Crystal & Symmetry & Case & Theory & Remark & Result & measured \\
\hline
W$_3$Hf$_2$N$_5$ & R$\bar{3}$m, No. 166 & - & MACE-MPA-0 (machine-learned potential) & - & volume per atom 10.9 Å^3/atom & - \\
CdCl$_2$ & R$\bar{3}$m, No. 166 & - & DFT-r2SCAN & - & average electron effective mass 0.38 mₑ & - \\
Sn$_8$AuPd & C222, No. 21 & - & rSCAN & - & electronic density of states near the Fermi level (within about 0.2 eV) 0.376 states/eV per atom & - \\
AlGaN$_2$ & P3m1, No. 156 & -1.6% biaxial strain in the (10-10) plane & HSE06@PBE & - & calculated band gap 4.01 eV & - \\
scheelite-type MoCaO$_4$ & I4$_1$/a, No. 88 & -1.5% biaxial strain in the (001) plane, other dimensions held & DFT-r2SCAN & - & strain energy E$_s$ 4.195 meV/atom; average in-plane stress (tensile positive) -3.616 GPa & - \\
WTe$_2$ & - & 2D sheet & DFT-PBE & - & VBM depth below vacuum 4.69 eV & - \\
Hg$_4$Cd$_4$S$_7$Se & Pm, No. 6 & +1% biaxial strain in the (001) plane, other dimensions held & SevenNet-0 (machine-learned potential) & - & strain energy E$_s$ 1.776 meV/atom; average in-plane stress (tensile positive) 1.032 GPa & - \\
SnGeSb$_4$Se$_8$ & Cm, No. 8 & -3% biaxial strain in the (010) plane & DFT-PBEsol & - & maximum first-shell bond length around antimony 3.014 Å; ε$_⊥$ (normal to the (010) plane) 0.670 % & - \\
SnSiGeAs4 & P2 & -1% biaxial strain in the (001) plane & DFT-PBE & - & lattice parameter a 5.386 Å; lattice parameter b 11.22 Å; c-axis lattice parameter 5.722 Å; mass per unit volume 4.984 g/cm3; ⟨d$_{NN}$⟩ 2.471 Å; min. Ge–1NN distance 2.492 Å & - \\
beta-HgS & - & - & MACE-MPA-0 (machine-learned potential) & - & incompressibility 48 GPa & HgS (α (cinnabar), P3121): bulk modulus 19.4 GPa (298 K) \\
Ti$_2$SrBaO$_6$ & P4/mmm, No. 123 & +1.2% biaxial strain in the (100) plane & DFT-PBEsol & - & lowest q = 0 optical phonon frequency ν$_{opt}$ (minus sign if imaginary) -192.6 1/cm; one-third of the trace of the high-frequency dielectric tensor 6.590; directionally averaged long-wavelength refractive index 2.567 & Ba0.5Sr0.5TiO3 (alloy, Pm-3m): electronic permittivity 5.72 (298 K, square of refractive index, film deposited at 40% OMR, refractive index squared), refractive index 2.45 (film, at 470 nm, 298 K) \\
InNaS$_2$ & I$\bar{4}$2d, No. 122 & - & PET-MAD-S 1.6 (machine-learned potential) & - & ΔE$_f$ -1.10 eV/atom & - \\
marcasite-type RuP$_2$ & Pnnm, No. 58 & +1% uniaxial strain along [100] & MACE-MPA-0+D3(BJ) (machine-learned potential) & - & strain energy E$_s$ 1.123 meV/atom; σ (uniaxial, tension positive) 2.517 GPa & - \\
CaH12O6Br2 & P321 & +1% uniaxial strain along [0001] & DFT-PBEsol & - & lowest q = 0 optical phonon frequency ν$_{opt}$ (minus sign if imaginary) 63.23 1/cm; one-third of the trace of the high-frequency dielectric tensor 2.734; directionally averaged long-wavelength refractive index 1.653; extraordinary minus ordinary refractive index -0.053 & - \\
thortveitite-type In$_2$Ge$_2$O$_7$ & - & - & HSEsol & - & calculated E$_g$ (direct) 3.708 eV & band gap 4.43 eV \\
SnZnO$_2$ & Pm, No. 6 & - & rev-vdW-DF2 & - & mass per unit volume 5.880 g/cm3; ⟨d$_{NN}$⟩ 2.025 Å; lattice parameter a 3.530 Å; lattice parameter b 3.417 Å; c-axis lattice parameter 5.213 Å; β (conventional cell) 103.9 degrees & - \\
CrMgPBr & Pmm2, No. 25 & +1.5% shear strain between [010] and [001] & revPBE & - & net spin moment 1.00 μB/atom & - \\
GeSi$_{11}$C$_2$ & R3m, No. 160 & - & DFT-PBEsol & - & ΔE$_f$ 0.26 eV/atom & - \\
Si$_2$CrMo$_2$N$_5$ & R3m, No. 160 & - & DFT-PBEsol & not the ground state & degree of spin polarisation around E$_F$ 21.74 % & - \\
low quartz (SiO$_2$) & - & +2% biaxial strain in the (0001) plane & non-SCC DFTB (tight binding) & - & volume per atom 12.8 Å^3/atom & unstrained SiO2 (P3221): volume 13.03 Å³/atom (diffraction) \\
GeSe & - & 2D sheet, +1.2% uniaxial strain along a shortest lattice vector & DFT (LDA) & without LO-TO splitting & highest Γ-point phonon frequency 236 1/cm & - \\
CoNi4Cu5 & P-6m2 & at 10 GPa & DFT-PBEsol & - & dilatation ΔV/V -4.480 % & - \\
ScBiRu2O6 & R3 & - & DFT-PBE & - & ΔE$_f$ -1.47 eV/atom & - \\
MoTiTe$_4$ & P$\bar{6}$m2, No. 187 & +3% shear strain between [11-20] and [0001] & r2SCAN+SOC & - & electronic density of states near the Fermi level (within about 0.2 eV) 0.239 states/eV per atom & - \\
NbTaP$_2$ & Imm2, No. 44 & -1% uniaxial strain along [100] & DFT-PBE & - & maximum first-shell bond length around niobium 2.540 Å; average Poisson strain 0.339 % & - \\
cubic perovskite TiBaO$_3$ & - & - & DFT-PBEsol & - & mass per unit volume 6.148 g/cm3; ⟨d$_{NN}$⟩ 2.154 Å; lattice parameter a 3.979 Å; average distance from the Ba site to its 12 nearest neighbors 2.813 Å & density 6.02 g/cm³ (cubic), a = 4.01 Å (cubic, above 120 C) \\
ZrHfMg$_2$O$_6$ & Fm$\bar{3}$m, No. 225 & - & DFT-r2SCAN & doubtful & directionally averaged hole effective mass (harmonic mean) 1.589 mₑ & - \\
Si$_6$CGe$_5$ & P3m1, No. 156 & +0.8% biaxial strain in the (0001) plane & DFT-PBE & - & electronic density of states near the Fermi level (within about 0.4 eV) 0.080 states/eV per atom; strain energy E$_s$ 1.361 meV/atom; average in-plane stress (tensile positive) 1.429 GPa & - \\
Zn$_3$HgMgS$_5$ & R3m, No. 160 & - & PET-MAD-S 1.6 (machine-learned potential) & - & volume per atom 21.4 Å^3/atom & - \\
CuAl5 & Pmmn & at 4.5 GPa & PET-OMat-S (machine-learned potential) & - & volume per atom 14.9 Å^3/atom & - \\
GeSb$_2$Te$_4$ & - & 2D sheet, +1.5% biaxial strain in its plane & PET-OMAD-S (machine-learned potential) & - & strain energy E$_s$ 2.393 meV/atom; average in-plane stress (tensile positive) 1.130 N/m & - \\
CrHfN$_2$ & P$\bar{3}$m1, No. 164 & - & DFT-r2SCAN & - & ΔE$_f$ -1.16 eV/atom & - \\